Simulation summary

In3BN4 in Cm by GFN1-xTB (tight binding) (remark: without LO-TO splitting) -> highest Γ-point phonon frequency 867 cm-1
Mg1 O2 Pb1, 2D sheet by DFT (LDA) (remark: doubtful; without LO-TO splitting) -> highest Γ-point phonon frequency 601 cm-1
SiO2 in Fd-3m by DFT-PBEsol (remark: without LO-TO splitting) -> highest Γ-point phonon frequency 1189 cm-1 [measured: SiO2 (P42/mnm): highest zone-centre phonon 966.2 cm⁻¹ (Raman)]
hexagonal TaB2 by DFT (r2SCAN) (remark: without LO-TO splitting) -> highest Γ-point phonon frequency 818 cm-1
insoluble anhydrite (CaSO4) by DFT-PBEsol (remark: without LO-TO splitting) -> highest Γ-point phonon frequency 1102 cm-1 [measured: highest zone-centre phonon 1160 cm⁻¹ (Raman)]
Ni1 Si1 in Pmmn, uniaxial [001] strain of -1.5% by DFT-PBEsol (remark: without LO-TO splitting) -> highest Γ-point phonon frequency 441 cm-1 [measured: Ni1 Si1 (Pnma): highest zone-centre phonon 398 cm⁻¹ (film, Raman scattering at room temperature)]
CdHgSe2 in P3m1, +1.5% uniaxial strain along [1-100], other dimensions held by DFT-PBE (remark: without LO-TO splitting) -> highest Γ-point phonon frequency 165 cm-1
PbZrO3 in Amm2, +3% biaxial strain in the (100) plane, other dimensions held by PET-MAD-S 1.6 (machine-learned potential) (remark: without LO-TO splitting) -> highest Γ-point phonon frequency 510 cm-1